Simulation summary

* CdHg2SeTe2 (space group I-4m2), Sb substituting for Te, 1 in 10: HSE calculated widest gap near the Fermi level 0.238 eV, calculated gap between filled and empty levels 0.000 eV
* Ga3Al4P3Sb4 (space group Cm), neutral Ga vacancy (next to 4 Sb), 42-atom cell: HSE calculated widest gap near the Fermi level 0.632 eV, calculated gap between filled and empty levels 0.000 eV
* Al₈P₅Sb₃ (space group Amm2): HSE calculated widest gap near the Fermi level 1.282 eV, calculated gap between filled and empty levels 1.282 eV
* Si₂S₃Se (space group Cm), O at the S position (O_S) (site 1 of 3), 6.67% O-doped: r2SCAN+D3(BJ) calculated widest gap near the Fermi level 2.952 eV, calculated gap between filled and empty levels 2.952 eV
* BaSn2O3 (space group C2/c), S substituting for O (site 2 of 2), 1 in 18: HISS calculated widest gap near the Fermi level 1.880 eV, calculated gap between filled and empty levels 1.880 eV
* CsLiHgTe2 (space group I-4m2): GGA-PBEsol calculated widest gap near the Fermi level 0.754 eV, calculated gap between filled and empty levels 0.754 eV
* AgCuCdSiTe₄ (space group I4̄), vanadium at the Si position, 1 of 5 replaced: DD-r2SCANH (remark: doubtful) calculated widest gap near the Fermi level 0.873 eV
* HfTi₂GeO₈ (space group Pm), neutral interstitial Ge (Geᵢ), 24-atom supercell: GW (G0W0@r2SCAN) calculated widest gap near the Fermi level 3.912 eV, calculated gap between filled and empty levels 3.912 eV
* monoclinic yttrium orthoniobate, vanadium at the Nb position, 1 of 4 replaced: HSE calculated widest gap near the Fermi level 4.678 eV, calculated gap between filled and empty levels 4.678 eV; vs expt.: undoped YNbO4 (C2/c): band gap 4.1 eV
* low-pressure magnesium boronitride, Zn at the Mg position (Zn_Mg) (4-fold site), 16.7% Zn-doped: RS-DDH calculated widest gap near the Fermi level 3.120 eV, calculated gap between filled and empty levels 3.120 eV
* Mg₃HgZn₂S₆ (space group Cm), In at the Mg position (In_Mg) (site 2 of 3), 1 of 9 replaced: HSE calculated widest gap near the Fermi level 2.422 eV, calculated gap between filled and empty levels 0.000 eV
* chalcopyrite-type CuPN₂: r2SCANh calculated widest gap near the Fermi level 3.029 eV, calculated gap between filled and empty levels 3.029 eV
* RbLiZnO2 (space group C2/m), S substituting for O (3-fold site), 4.17% S: HSE calculated widest gap near the Fermi level 3.742 eV, calculated gap between filled and empty levels 3.742 eV
* tritin tetraoxide (Sn₃O₄) (space group P2₁/c), Li at the Sn position (Li_Sn) (3-fold site), 16.7% Li-doped: MGGAC calculated widest gap near the Fermi level 1.732 eV, calculated gap between filled and empty levels 0.000 eV; vs expt.: Sn3O4 (P21/c): band gap 2.46 eV (powder, nanostructure, UV-vis diffuse reflectance)
* Sn₂Ge₃Si₇ (space group Cm), As at the Ge position (As_Ge) (next to 2 Ge and 2 Si), 1 of 9 replaced: HSE calculated widest gap near the Fermi level 0.512 eV, calculated gap between filled and empty levels 0.000 eV
* titanium(IV) oxide-II, Zr at the Ti position (Zr_Ti), 1 of 16 replaced: HSE calculated widest gap near the Fermi level 4.266 eV, calculated gap between filled and empty levels 4.266 eV; vs expt.: TiO2 (Pbcn): band gap 3.18 eV (powder, nanostructure, valence-loss EELS and UV-VIS diffuse reflectance)